Experiment gives WS2 (R3m) an ionisation energy of 5.74 eV (film, 1 layer). vdW-DF2 gives an ultrathin sheet of 2H-WS2 (2 monolayers) an ionization potential of 5.7 eV.
HSE06@PBE predicts that the (010) surface of SnGeO4 (space group P21/c) (9.4 Å film) has an ionization potential of 9.4 eV.
r2SCAN+rVV10 gives an ultrathin sheet of As2O3 (space group Fdd2) (3 monolayers) an ionization potential of 6.2 eV.
MS2 gives an ultrathin sheet of BN an ionization potential of 5.9 eV.
When PbTe (Fm-3m) is measured, the ionisation energy is 5 eV (photoemission threshold). r2SCAN+rVV10 gives the (110) surface plane of B1 PbTe (18.2 Å thick) an ionization potential of 4.9 eV.
r²SCAN gives the (11-20) surface of Ga4AlP2As3 (space group R3m) (5.9 Å film) an ionization potential of 5.4 eV.
GGA-PBE gives the (11-20) surface plane of Ag2BrI (space group R3m) (8.9 Å thick) an ionization potential of 5.9 eV.
GGA-PBE predicts that the (010) surface plane of Cs3Rb3Cl3IBr2 (space group Cmm2) (8.7 Å thick) has an ionization potential of 4.7 eV.
LDA gives the (10-10) surface plane of InAlS3 (space group P6_3/mmc) (6.8 Å thick) an ionization potential of 6.1 eV.
LAK gives the (11-20) surface of Al2AsBi (space group P3m1) (8.6 Å film) an ionization potential of 4.8 eV.
GGA-PBEsol gives the (11-20) surface plane of SnGe (space group R-3m) (6.5 Å film with H-terminated surfaces) an ionization potential of 4.7 eV.
HSEsol predicts that the (11-20) surface plane of ZnSnAs2 (space group P3m1) (6.3 Å thick) has an ionization potential of 5.6 eV.
HSE06@PBE predicts that an ultrathin sheet of WMoTe4 (space group Cm) (layer count 1) has an ionization potential of 4.9 eV.
r²SCAN gives the (010) surface plane of In2GaAs2Sb (space group Imm2) (19.3 Å thick) an ionization potential of 4.7 eV.
PBE+D3(BJ) predicts that an ultrathin sheet of Mo2S2SeTe (space group Pm) (layer count 1) (remark: doubtful) has an ionization potential of 4.8 eV.
HSE06@PBE gives the (11-20) surface plane of SnGeSeTe (space group R3m) (8.5 Å thick) an ionization potential of 5.0 eV.
r²SCAN predicts that the (11-20) surface plane of LiGaTe2 (space group R3m) (15.4 Å thick) has an ionization potential of 5.4 eV.
r2SCAN+D3(BJ)-ATM gives the (11-20) surface plane of lithium niobite (LiNbO2) (7.2 Å thick) an ionization potential of 3.0 eV.
GGA-PBEsol predicts that the (100) surface of ZrO2 (space group P42/nmc) (14.3 Å film) (remark: doubtful: the cells may differ in a second way, such as a distortion that only some of them made, so their differences needn't come from the stated change) has an ionization potential of 5.8 eV.
r²SCAN gives a sheet of W2S3Se (space group Cm) (3 layers) (remark: doubtful) an ionization potential of 4.6 eV.
GGA-PBEsol predicts that the (010) surface of HfTiO4 (space group Pc) (15.0 Å film) has an ionization potential of 7.4 eV.
revPBE gives a (001) film of AlN (about 8 Å thick, with In for the outermost Al) an ionization potential of 1.6 eV.
RPBE predicts that the (010) surface plane of lautite (CuAsS) (space group Pnma) (3.8 Å thick) has an ionization potential of 4.9 eV.
GGA-PBE predicts that a neutral molybdenum-on-sulfur antisite defect in a sheet of MoS2 (supercell of 36 atoms) (remark: doubtful) has an ionization potential of 4.8 eV.
r²SCAN predicts that a (100) film of TiO2 (about 9 Å thick, with S for the outermost O) has an ionization potential of 6.5 eV.
GGA-PBEsol gives the (010) surface plane of GeSc2SeTe3 (space group Imm2) (5.8 Å thick) an ionization potential of 4.7 eV.
BLYP predicts that an ultrathin sheet of AgBiPCl (with +1% equibiaxial strain applied in the sheet plane) (remark: doubtful) has an ionization potential of 3.7 eV.
In the lab, In2O3 (Ia-3) shows an ionisation energy of 8.15 eV. revPBE gives the (0001) surface plane of rhombohedral In2O3 (12.1 Å thick) an ionization potential of 6.2 eV.
GGA-PBEsol gives the (11-20) surface plane of CdSnP2 (space group P3m1) (4.1 Å thick) an ionization potential of 5.6 eV.
GGA-PBEsol predicts that the (111) surface of antifluorite Mg2Ge (space group Fm-3m) (7.3 Å film) has an ionization potential of 3.4 eV.
LDA predicts that the (100) surface plane of LaSbTe (space group P4/nmm) (4.4 Å thick) has an ionization potential of 5.1 eV.
GGA-PBEsol gives the (100) surface plane of Ga5P2As3 (space group Imm2) (3.9 Å thick) an ionization potential of 5.4 eV.